First-principles data

PBEsol predicts that BaSrPb4Te6 in C2/m (-2.4% uniaxial strain along [010]) has a V/N of 35.1 Å^3/atom.

PBEsol predicts that Ag2CdSnS2Se2 in Fmm2 has an enthalpy of formation of -0.31 eV/atom.

r2SCAN gives InP in P42/mnm, No. 136 a density ρ of 4.459 g/cm^3, a mean distance to the closest neighbouring atom of 2.537 Å, a lattice parameter a of 7.201 Å, a lattice parameter c of 4.188 Å and a shortest In–X distance (X any atom) of 2.537 Å. In the lab, InP (F-43m) shows a density of 4.79 g/cm³ (theoretical density).

LDA gives TiVB4 in P6/mmm, No. 191 ((2,2) superlattice) a mean density of states in a window of roughly ±0.4 eV centred on E_F of 0.287 states/eV per atom.

PET-OMat-S (machine-learned potential) predicts that SrZn2AlSi in Imm2, No. 44 has an enthalpy of formation of -0.32 eV/atom.

PBEsol+D3 predicts that RbHgF in P4/nmm, No. 129 (remark: doubtful: it relaxed to a cell whose proportions differ from the given one's by over 8%) has an enthalpy of formation of -1.78 eV/atom.

r2SCAN predicts that BaAuIn3 in I4mm has an enthalpy of formation of -0.61 eV/atom.

HSE06 gives SrZnSi2N4 in I-4 (on the lattice of CaZnSi2N4) a calculated band gap of 3.52 eV.

HSE06 gives AlB2-type ZrB2 ([0001]–[1-100] shear strain: +1.5%) a calculated band gap of 0.00 eV.

r2SCAN gives NbAuIn2 in P4/mmm, No. 123 (lattice parameters set to NbCuIn2 values) a phonon-induced electrical resistivity parallel to the basal plane at 300 K of 9.157 μΩ·cm, a c-axis resistivity due to electron-phonon scattering at 300 K of 9.194 μΩ·cm, a λ_e-ph of 0.134 and a conduction-electron mean free path at 300 K of 24.93 nm.

HSE06 predicts that Co2AuSi2 in P4/mbm, No. 127 (remark: doubtful: it includes the strain energy of another functional's geometry) has an enthalpy of formation of -0.09 eV/atom.

PET-MAD-S 1.6 (machine-learned potential) predicts that NiAs-type BaO (P63/mmc symmetry prior to optimization) has an energy difference ΔE vs. the rock salt (B1) structure of 21.37 meV atom⁻¹.

M05 gives B2CS in I-42d, No. 122 a calculated minimum direct band gap of 3.048 eV.

LDA gives Li2PdH6 in Fm-3m, No. 225 an electron effective mass of 0.34 m_e.

r2SCAN+SOC predicts that HfZr2In9 in Fmmm has a V/N of 22.2 Å^3/atom.

HISS+SOC predicts that In2Ga2PAs3 in P3m1 has a calculated band gap of 0.78 eV.

PBEsol gives cubic Laves phase ZrCo2 (under uniaxial strain of -0.8% in the [001] direction) a resistivity ρ at 300 K of 41.8 μΩ·cm.

rigid-ion Morse (force field) predicts that SnGeO4 in I41md has a mixing enthalpy with respect to P42/mnm GeO2 and P42/mnm SnO2 of 44.59 meV atom⁻¹.

HSE06 gives TiTaCd2 in P4/mmm, No. 123 (remark: doubtful: the cell isn't fully relaxed) a calculated band gap of 0.00 eV.

HSE06 gives ZnHfN2 in R-3m, No. 166 a calculated band gap of 1.94 eV.

MACE-MPA-0 (machine-learned potential) gives Sr2N2Cl in C2/c, No. 15 (-2% isotropic strain within the (001) plane) an E_strain of 5.008 meV atom⁻¹ and a mean in-plane stress (negative in compression) of -2.030 GPa.

r2SCAN+D3(BJ)-ATM predicts that rhombohedral LaAlO3 (-4.5% isotropic strain within the (0001) plane) has a lowest q = 0 optical phonon frequency ν_opt (minus sign if imaginary) of 157.9 1/cm, an ε_∞ (isotropic average) of 4.465, a long-wavelength index of refraction (isotropic average) of 2.113 and a linear birefringence (e-ray index minus o-ray index) of -0.002. When unstrained LaAlO3 (R-3c) is measured, the refractive index is 2 (single crystal, at 611 nm). When unstrained LaAlO3 (perovskite, R-3c) is measured, the electronic permittivity is 4.51 (single crystal, FTIR reflectivity with factorized TO-LO fit).

r2SCAN gives Sc3NiCu2 in Cmmm, No. 65 (-3% isotropic strain within the (001) plane) a longest Cu–X distance (X = first-shell neighbor) of 2.795 Å and an ε_⊥ (normal to the (001) plane) of 3.235 %.

r2SCAN+rVV10 predicts that Hg2MnZnS2Se2 in P1 (+3% biaxial strain in the (001) plane) has a largest single-site spin moment (m_max) of 4.397 μB.